First-principles data

crystal & space group & case & method & remark & result & experiment \\
\hline
Au3Ag & P-6m2 & - & DFT (PBEsol) & - & resistivity ρ at 300 K 3 μΩ cm & - \\
Cd$_{2}$SbAsS$_{4}$Br$_{2}$ & Cm & - & vdW-DF & doubtful: the cell and its end members may not have kept one structure & mixing enthalpy with respect to C2/m CdAsS$_{2}$Br and C2/m CdSbS$_{2}$Br 2.495 meV per atom & - \\
GaBP$_{2}$ & R3m & - & r²SCAN+D4 & - & orientationally averaged effective hole mass (harmonic average) 0.260 m0 & - \\
zinc-blende cadmium telluride & - & +2% biaxial strain parallel to (111) & CHGNet 0.3.0+D3(BJ) (machine-learned potential) & - & cell volume per atom 34 Å^3/atom & unstrained CdTe (F-43m): volume 34.01 Å³/atom (diffraction) \\